## KCu6As3 [Cm, #8]
DFT-PBEsol results
atomic volume: 18 Å³ per atom

## Nb4ReN3H2 [P-6m2]
DFT-r2SCAN results
bulk modulus B: 310 GPa

## Pb6Ge4Te5S5 [Cm, #8]
DFT-PBE results
enthalpy of formation: -0.3 eV atom⁻¹

## Ac3BiSe3 [R3c, #161]
r²SCAN+rVV10 results
magnetic moment per atom: 0.0 μB/atom

## Cu2FeCrS4 [P1, #1]
DFT-r2SCAN results
enthalpy of formation: -0.6 eV atom⁻¹

## KNi2P2 [Cmcm, #63]
DFT-r2SCAN results
magnetic moment per atom: 0.0 μB/atom

## CdNiF5 [C2/c, #15]
r²SCAN+U results
enthalpy of formation: -2.1 eV atom⁻¹

## KAu3S2 [P63mc]
HSEsol results
atomic volume: 28 Å³ per atom

## TlSnF3 [Pc, #7]
r²SCAN+rVV10 results
calculated density: 6.73 g/cm³
energy relative to the most stable decomposition products: 7 meV atom⁻¹
crystal binding energy relative to isolated atoms: 3.95 eV atom⁻¹

## LiPt2Zn [I4/mmm, #139]
r²SCAN+rVV10 results
bulk modulus B: 156 GPa

## LiYAs [P4/nmm]
DFT-PBE results
atomic volume: 20 Å³ per atom

## La3AuO4 [P4/mmm, #123]
DFT-HSE06 results
enthalpy of formation: -3.0 eV atom⁻¹

## K2LaNpO6 [I4/m, #87]
DFT-HSE06 results
computed smallest direct gap: 3.23 eV
calculated density: 5.51 g/cm³

## NaLiSb2O4 [P-1, #2]
DFT-r2SCAN results
Debye-averaged speed of sound: 2.10 km/s
maximum speed of sound in any direction: 3.47 km/s
slowest speed of sound in any crystal direction: 1.70 km/s
polycrystalline acoustic impedance: 13.0 MRayl
Cahill minimum thermal conductivity κ_min at 300 K: 0.57 W/mK

## Rb3ZnP2H [Cm], start: HSE06
derived from G₀W₀@HSE06 results
G₀W₀ quasiparticle gap opening relative to HSE06: 0.79 eV

## TiAl3-type TaPd3
DFT-r2SCAN results
atomic volume: 15 Å³ per atom
experimental value: volume 15.01 Å³/atom (diffraction)

## Ca3Ni2Pb12 [I4/mmm, #139]
DFT-r2SCAN results
atomic volume: 28 Å³ per atom

## Li3Mg2Cr3O8 [F222, #22]
r²SCAN+U results
calculated density: 4.18 g/cm³
energy relative to the most stable decomposition products: 9 meV atom⁻¹

## Na3As [P6_3cm, #185], start: r²SCAN
GW (G₀W₀@r²SCAN) results
computed E_g: 1.1 eV

## LaRuGe3 [I4mm, #107]
DFT-r2SCAN results
enthalpy of formation: -0.7 eV atom⁻¹

## FeRhPtCu [F-43m]
DFT-r2SCAN results
bulk modulus B: 220 GPa

## Rb7K3Cl10 [Cm]
r²SCAN+rVV10 results
atomic volume: 38 Å³ per atom

## PuCoAl [P-62m]
DFT-r2SCAN results
magnetic moment per atom: 1.5 μB/atom

## Ba2Bi3F13 [P1, #1]
DFT-PBE results
atomic volume: 17 Å³ per atom

## CoCrF6 [P2_1/c, #14], start: HSE06
spin-polarised G₀W₀@HSE06 (with PBEsol+U's spin-orbit coupling added) results
SOC-corrected G₀W₀ bandgap (HSE06 starting point): 4.26 eV
conduction-band-edge exchange splitting ΔE_ex (G₀W₀/HSE06 + SOC): 0.00 eV
E(lowest empty d) − E_CBM (G₀W₀/HSE06 + SOC): 0.00 eV

## YGaTe2 [P-3m1, #164]
r²SCAN+D4 results
calculated density: 5.41 g/cm³
energy relative to the most stable decomposition products: 145 meV atom⁻¹
density of states at the Fermi level: 0.04 per eV per atom

## La3Co2Sb3O14 [R-3m]
r²SCAN+U results
remark: the magnetic order is undecided
largest atomic magnetic moment: 2.65 μ_B
saturation magnetisation μ_0M_s: 0.00 T
ferromagnetic stabilization energy relative to the lowest competing magnetic order: 0.0 meV per magnetic atom

## Y2NiFeO6 [P2_1/c, #14]
r²SCAN+U results
remark: the magnetic order is undecided
magnetic moment per atom: 0.6 μB/atom

## Ta2Si3Te [P4/nmm, #129]
r²SCAN+rVV10 results
enthalpy of formation: -0.3 eV atom⁻¹

## RbCo2O4 [Cc, #9]
r²SCAN+U results
magnetic moment per atom: 0.1 μB/atom

## Lu2YMg3 [P4/mmm, #123]
DFT-r2SCAN results
calculated density: 5.37 g/cm³
energy relative to the most stable decomposition products: 2 meV atom⁻¹
crystal binding energy relative to isolated atoms: 3.05 eV atom⁻¹
density of states at the Fermi level: 0.97 per eV per atom

## CuHf2PS6 [R3]
r²SCAN+rVV10 results
enthalpy of formation: -1.1 eV atom⁻¹